DFT results

compound & space group & system & functional & remark & result & experimental value \\
\hline
LaAg3Au (0 0 1) & P21/m & - & r²SCAN & - & surface energy 0.9 J/m² & - \\
CaLaCo4As4 & P4/mmm & - & GGA-PBEsol & - & density 7.31 g/cm³; energy above competing phases 3 meV/atom; states at Fermi level 0.63 per eV per atom & - \\
TiGeTe6 & C2/m & - & HSE & - & computed band gap 0.6 eV & - \\
Lu6WO12 & R-3 & - & HSE & - & computed band gap 4.5 eV & - \\
LaMnO(AsO4) & P-1 & - & r²SCAN & - & largest atomic moment 3.88 μB; magnetisation 0.00 T; lead of parallel spins over the best other order -19 meV per magnetic atom & - \\
NaPbBi2 & Cmm2 & (010) surface & r²SCAN & perhaps lowered by a distortion & surface energy 0.3 J/m² & - \\
β-Mn-type Mo3Al2C (1 1 0) & - & - & RPBE & - & adsorption energy of whole H2O in RPBE -0.63 eV & - \\
NaFeW2O8 & P2/c & - & r2SCAN+U & - & magnetic moment 0.0 μB per atom & - \\
C11b WSi2 & - & C_{i} & r²SCAN & - & binding energy of one added C atom -4.77 eV; volume that one added C atom takes up 9.5 Å³; change of the cell's net moment with one C atom added 0.00 μB & - \\
Ba2CrN3 & Cmce & - & r²SCAN & - & density 5.68 g/cm³; energy above competing phases 44 meV/atom; cohesive energy 4.66 eV/atom; states at Fermi level 0.14 per eV per atom & - \\
BaGe & Cmcm & - & r²SCAN & - & mean energy of a set of vacancies 1.18 eV & - \\
Sr2Ti3O8 & C2/m & Y on Ti's site & the study of a defect (r2SCAN, against HSE06's band edges, with one trapped carrier's self-interaction removed) & - & defect's formation energy in mid-gap, under the growth that favours it 1.36 eV & - \\
MgF2 & Pbcn & - & r²SCAN & - & formation energy -3.8 eV per atom & MgF2 (P42/mnm): formation enthalpy -1124 kJ/mol (298 K, experimental value from the JANAF tables) \\
columbite MgNb2O6 & - & - & r²SCAN & - & computed band gap 4.1 eV & optical gap 4.2 eV (single crystal, 15 K, optical absorption edge) \\
MnAlSiO5 & Pnma & - & r2SCAN+U & - & shear modulus 62 GPa; Young's modulus 161 GPa & - \\
Na2InAlTe4 & I-4 & - & r2SCAN+rVV10 & - & formation energy -0.8 eV per atom & - \\
Ca7Ce8Re8CuH48 & R3m & - & r²SCAN & - & density 6.36 g/cm³; energy above competing phases 9 meV/atom; cohesive energy 3.65 eV/atom & - \\
CdSnP2 chalcopyrite & - & - & r²SCAN & - & volume 25 Å³ per atom & - \\
InSn2Bi & Pmmn & - & RPBE & on (102) & double layer's capacitance in RPBE 15.9 μF/cm²; potential of zero charge in RPBE -0.92 V & - \\
Na4(AsO4)(OH) & Pnma & - & HSE & - & computed least direct gap 5.55 eV & - \\
pyrochlore Y2Ti2O7 & - & - & HSE & - & volume 12 Å³ per atom & volume 11.70 Å³/atom (293 K, diffraction) \\
BaCu2Sb2 & I4/mmm & (116) surface & r²SCAN & on (116), O next to Ba and Cu, H to Ba, Cu and Sb & energy of H2O's fragments side by side in r2SCAN -0.54 eV & - \\
Sr7MgTi12O32 & Cm & - & HSEsol & - & volume 13 Å³ per atom & - \\
WCd7Zn8Sn16Sb32 & P-4 & - & r2SCAN+rVV10 & - & bulk modulus 48 GPa & - \\